Calculated properties

When the zirconium titanium oxide ZrTi3O8 [P-4m2] is calculated with DFT-HSE06, the computed direct band gap is 3.651 eV.

We ran PBE+D3(BJ) on In2SeS [R3m] (4 GPa) and found that its computed direct band gap is 0.676 eV.

We ran DFT (LDA) on the lutetium aluminum oxide LuAlO3 [R3c] and found that its computed direct band gap is 5.020 eV.

When SnCd2GeO6 [R3] (+0.5% isotropic strain within the (0001) plane) is calculated with HSE06@PBE, the computed direct band gap is 2.027 eV.

When CdZnSSe [P3m1] (-2.25% biaxial strain in the (0001) plane) is calculated with GW (G₀W₀@PBE), the computed direct band gap is 1.548 eV. In the lab, Cd0.5Zn0.5S0.5Se0.5 (wurtzite, P63mc) shows a band gap of 2.43 eV (film, 300 K, optical transmission).

We ran HSE06@PBE on the lithium aluminum fluoride LiAlF4 [R-3m] and found that its computed direct band gap is 9.044 eV.

We ran revTPSS on GaAlSb2 [P3m1] (+1.5% uniaxial strain along [11-20]) and found that its computed direct band gap is 0.313 eV.

When the sodium magnesium arsenide NaMgAs [P4/nmm] ((001) plane strained biaxially by +2.4%, remaining dimensions unchanged) is calculated with PBE0@PBE, the computed direct band gap is 2.106 eV.